{"formula": "AlInO3", "sg": "R3c", "case": "-4.5% uniaxial strain along [11-20]", "xc": "LDA", "remark": "without LO-TO splitting", "highest zone-center phonon [cm⁻¹]": 724}
{"formula": "TiWCo2", "sg": "P4/mmm", "xc": "PBEsol", "density [g/cm³]": 11.52, "mean distance to the nearest neighbour [Å]": 2.562, "lattice constant a [Å]": 2.700, "lattice constant c [Å]": 6.909, "mean distance from the Co site to its 13 nearest neighbours [Å]": 2.675}
{"formula": "BN", "sg": "Fmm2", "case": "+1.5% biaxial strain in the (010) plane, other dimensions held", "xc": "GFN1-xTB (tight binding)", "lowest optical phonon at the zone centre (negative if imaginary) [cm⁻¹]": 649.4}
{"formula": "YNbO4", "sg": "P21/c", "case": "-1.5% biaxial strain in the (100) plane", "xc": "PBE", "theoretical smallest direct gap [eV]": 2.295, "experiment": "unstrained YNbO4 (C2/c): band gap 4.1 eV (powder, absorption edge and luminescence excitation)"}
{"formula": "Rb2Pd3Se4", "sg": "Fddd", "xc": "PBE", "lattice constant a [Å]": 6.473, "lattice constant b [Å]": 11.34, "lattice constant c [Å]": 28.14, "density [g/cm³]": 5.187, "mean distance to the nearest neighbour [Å]": 2.765, "experiment": "a = 11.075, b = 27.094, c = 6.355 Å (orthorhombic Fddd, layered kagome, powder XRD, on the paper's own axes)"}
{"formula": "MgZnO2", "sg": "P-4m2", "xc": "PBE", "theoretical smallest direct gap [eV]": 1.905, "experiment": "MgZnO2 (alloy, P63mc): band gap 4.5 eV (film)"}
{"formula": "Ge4HfSnO8", "sg": "P2/m", "xc": "MACE-MPA-0 (machine-learned potential)", "remark": "doubtful: it relaxed to a cell whose proportions differ from the given one's by over 8%", "volume [Å³ per atom]": 15.6}
{"formula": "CaMg3H8", "sg": "Immm", "case": "at 3 GPa", "xc": "PBEsol", "volume [Å³ per atom]": 10.6}
{"formula": "SnSi2O6", "sg": "C2", "case": "+3% uniaxial strain along [100]", "xc": "PBEsol+D3", "energy relative to the unstrained cell [meV/atom]": 1.158, "uniaxial stress, positive in tension [GPa]": 1.002}
{"formula": "CoCu", "sg": "P4/nmm", "xc": "WC", "magnetic moment [μB per atom]": 0.73}
{"formula": "YTe", "sg": "P-6m2", "case": "on the lattice of ZrTe", "xc": "PBE", "density of states within about 0.2 eV of the Fermi level [states/eV per atom]": 1.223, "mean Fermi velocity [10⁵ m/s]": 2.850}
{"formula": "Bi8Te9", "sg": "R-3m", "case": "+2.25% biaxial strain in the (0001) plane", "xc": "PBE+D4", "theoretical band gap [eV]": 0.00}
{"formula": "BaWO4", "sg": "I41/a", "case": "at 6 GPa", "xc": "PET-MAD-S 1.6 (machine-learned potential)", "volume [Å³ per atom]": 15.5}
{"formula": "FeNiB2", "sg": "Amm2", "xc": "vdW-DF2", "density of states within about 0.2 eV of the Fermi level [states/eV per atom]": 0.374, "mean Fermi velocity [10⁵ m/s]": 3.579, "spin polarisation near the Fermi level [%]": 12.62, "largest spin moment on one atom [μB]": 1.186}
{"formula": "Nb3Sn", "sg": "Pm-3m", "case": "at 6 GPa", "xc": "rSCAN", "density of states within about 0.2 eV of the Fermi level [states/eV per atom]": 0.922, "mean Fermi velocity [10⁵ m/s]": 3.140}
{"formula": "omega-phase Ti", "xc": "MEAM (force field)", "lowest optical phonon at the zone centre (negative if imaginary) [cm⁻¹]": 75.30}